Simulation summary

formula	symmetry	case	experimental value	method	remark	result
InGa4AlSb6	Cm	-	-	r2SCAN+rVV10	doubtful: the gap is so narrow that the bands may be crossed or inverted	calculated minimum direct energy gap 0.067 eV
ordered Sn0.125Ge0.625Si0.25	P3m1	-1.5% uniaxial deformation along [0001]	-	PET-OMat-S (machine-learned potential)	-	mean atomic volume 24.1 Å3/atom
K2GeF6	P-3m1	-0.5% uniaxial strain along [0001]	unstrained K2GeF6 (P-3m1): refractive index 1.381 (single crystal, at 589 nm, along c)	DFT-PBEsol	-	softest optical mode frequency at q = 0 (negative if unstable) 80.80 cm⁻¹; one-third of the trace of the high-frequency dielectric tensor 2.107; directionally averaged long-wavelength refractive index 1.452; birefringence n∥ − n⊥ relative to the optic axis -0.014
rock-salt ScSb	-	-	volume 25.05 Å³/atom (diffraction)	PW91	-	mean atomic volume 25.4 Å3/atom
ordered Hg0.25Zn0.75S	P-4m2	(001)-plane biaxial strain: +2.4%	-	CHGNet 0.3.0 (machine-learned potential)	without LO-TO splitting	highest phonon wavenumber at q = 0 (without LO–TO splitting) 282 cm⁻¹
In4Al2As5Sb	Cm	(100)-plane biaxial strain: -2%	-	DFT-PBEsol	-	mean atomic volume 26.5 Å3/atom
TaNb5N6	R32	pressure: 9 GPa	-	DFT-PBE	-	mean atomic volume 10.6 Å3/atom
ScSbTe3	-	two-dimensional crystal	-	DFT-PBEsol	-	average nearest-neighbor distance 2.914 Å; vertical height h between the lowest and highest atoms 7.062 Å; length of lattice vector a 4.169 Å; mean Sc-site bond distance (CN = 6) 2.926 Å